Simulation summary

crystal	space group	system	theory	remark	result	lab value
CdZn$_{2}$S$_{2}$Se	C222	biaxially strained by +1% in the (001) plane	GLLB-SC	-	computed smallest direct gap 1.639 eV	-
BeScAlSe$_{4}$	I$\bar{4}$	-	mBJ	-	hole mass (harmonic mean over directions) 4.118 m_e	-
LaNiAgGa	R3m	-	PBEsol	-	volume 20 Å³ per atom	-
Sn$_{5}$Pb$_{3}$O$_{12}$	P1	-	HISS	-	computed band gap 1.2 eV	-
MgZnAl4O8	R3m	-	r2SCAN	-	lowest optical phonon at the zone centre (negative if imaginary) 204.2 cm⁻¹; mean lattice thermal conductivity at 300 K 22.64 W/(m K); lattice thermal conductivity across the c axis at 300 K 22.46 W/(m K); lattice thermal conductivity along the c axis at 300 K 23.00 W/(m K); mean lattice thermal conductivity at 300 K with a single isotope of each element 23.24 W/(m K)	-
MgTaAu2	Pmmm	-	r2SCAN	-	energy of formation -0.3 eV per atom	-
YCo$_{2}$Ag	P4/mmm	-	r2SCAN	doubtful: it relaxed to a cell whose proportions differ from the given one's by over 8%	volume 17 Å³ per atom	-
Sr$_{2}$IrGa	R3m	-	r2SCAN+SOC	-	energy of formation -0.5 eV per atom	-
Ca$_{2}$SiO$_{4}$	Fddd	-	PBEsol	doubtful	hole mass (harmonic mean over directions) 1.579 m_e	-
Ca3Cd2As4	C2/m	-	HSE06	-	density of states within about 0.2 eV of the Fermi level 0.035 states/eV per atom	-
PdCd	Pm-3m	-	AM05	without LO-TO splitting	top optical phonon 176 cm⁻¹	-
HgScAu$_{2}$Si$_{2}$	P$\bar{6}$m2	-	PBEsol	-	lowest optical phonon at the zone centre (negative if imaginary) 71.44 cm⁻¹	-
YGaP$_{2}$	P$\bar{4}$m2	-	AM05	-	energy of formation -0.6 eV per atom	-
Mg$_{5}$Se$_{3}$Te$_{2}$	Imm2	-	PBEsol+D3(BJ)	-	volume 29 Å³ per atom	-
Sr$_{3}$CaAu$_{4}$As$_{4}$	C2/m	-	r2SCAN	-	density 7.955 g/cm³; mean distance to the nearest neighbour 2.811 Å; lattice constant a 18.47 Å; lattice constant b 4.472 Å; lattice constant c 7.736 Å; β of the conventional cell 114.7 °	-
Ta$_{3}$Nb$_{2}$	I4/mmm	-	HISS	-	density of states within about 0.2 eV of the Fermi level 1.127 states/eV per atom	-
FeRh3Al2	P4/mmm	-3% uniaxial strain along [100]	PBEsol	-	density of states within about 0.2 eV of the Fermi level 0.489 states/eV per atom; spin polarisation near the Fermi level -60.69 %; largest spin moment on one atom 3.143 μB; energy relative to the unstrained cell 8.581 meV/atom; uniaxial stress, positive in tension -7.479 GPa	-
Ag$_{2}$HgGeSe$_{2}$Te$_{2}$	Fmm2	+3% [100] uniaxial strain	HSE06	-	volume 30 Å³ per atom	-
CuIn2	P4/nmm	on the lattice of AuIn2	r2SCAN	-	mean distance to the nearest neighbour 2.874 Å; mean distance from the Cu site to its 9 nearest neighbours 2.809 Å	-
TiZrTaSe$_{6}$	P3m1	-	HSE12	-	density of states within about 0.2 eV of the Fermi level 0.265 states/eV per atom	-
Si$_{5}$C	P3m1	at 4 GPa	HSEsol	without LO-TO splitting	top optical phonon 780 cm⁻¹	-
Nb$_{4}$InGa	C2/m	-	HSE06	-	lowest optical phonon at the zone centre (negative if imaginary) 99.81 cm⁻¹	-
MnTe	I$\bar{4}$m2	-	HSE06	-	computed band gap 3.0 eV	MnTe (P63/mmc): band gap = 1.3 eV (roughly, an indirect gap, at liquid-helium temperature, on a bulk sample)
LaTiPt$_{2}$Zn	I$\bar{4}$m2	biaxially strained by +2.25% in the (100) plane	SevenNet-l3i5 (machine-learned potential)	without LO-TO splitting	top optical phonon 196 cm⁻¹	-
AgInSnS$_{4}$	I$\bar{4}$	-	r2SCAN	-	hole mass (harmonic mean over directions) 0.715 m_e	-
Ga$_{7}$P$_{6}$Sb	R3m	cell parameters taken from In$_{7}$P$_{6}$Sb	r2SCAN	-	mean distance to the nearest neighbour 2.550 Å; mean distance from the Ga site to its 4 nearest neighbours 2.600 Å	-
Ra2AsI	R-3m	-3% uniaxial strain along [11-20], other dimensions held	r2SCAN	-	energy relative to the unstrained cell 5.980 meV/atom; uniaxial stress, positive in tension -1.417 GPa	-
Al$_{2}$PAs	R3m	-	LDA	-	computed band gap 1.3 eV	-
ZrTiAs	I4/mmm	-	SCAN+rVV10	-	computed band gap 0.0 eV	-
HfZrMoN2	R3m	-	HSE06	-	density of states within about 0.2 eV of the Fermi level 0.345 states/eV per atom	-
MgHfAg$_{4}$	Cmmm	-	optB88-vdW	-	energy of formation -0.1 eV per atom	-
bcc Na	-	-	r2SCAN+D3(BJ)-ATM	-	density of states within about 0.2 eV of the Fermi level 0.433 states/eV per atom; mean Fermi velocity 11.29 10⁵ m/s; Drude plasma energy (mean over directions) 6.220 eV; resistivity times mean free path, ρλ (mean over directions) 13.92 10⁻¹⁶ Ω m²	plasma energy = 5.91 eV (from optical plasma edge, core polarisation neglected)